First-principles data

Within PBE+D3(BJ), 1T-tantalum(IV) selenide is found to have a cell length a of 3.441 Å, a unit-cell edge length c of 6.155 Å, a D_calc of 8.918 g/cc, a mean nearest-neighbour distance of 2.596 Å and a Se–neighbour distance averaged over the 3 closest atoms of 2.596 Å. In experiments on it, a = 3.477, c = 6.272 Å (1T) and the density is 8.569 g/cm³ (1T). BaPbTi2O6 (I4mm) was studied in DFT (PBEsol), where its cell length a equals 5.556 Å and its unit-cell edge length c equals 8.221 Å. Within DFT (PBEsol), a (100) slab of Al₃CuLa (about 8 Å thick) is found to have a cell length a of 4.253 Å, a unit-cell edge length b of 10.62 Å, a mean nearest-neighbour distance of 2.600 Å and a distance between the outermost atomic planes of 6.660 Å. Within rev-vdW-DF2, α-tin(II) selenide (Pnma) is found to have a cell length a of 11.72 Å, a unit-cell edge length b of 4.208 Å, a unit-cell edge length c of 4.440 Å, a D_calc of 5.997 g/cc, a mean nearest-neighbour distance of 2.777 Å and a mean interlayer distance of 5.860 Å. Experimentally, it has a = 11.5, b = 4.1, c = 4.4 Å (orthorhombic, Pnma setting, powder X-ray diffraction, on the paper's own axes) and a density of 6.18 g/cm³ (orthorhombic distorted rock salt, 300 K).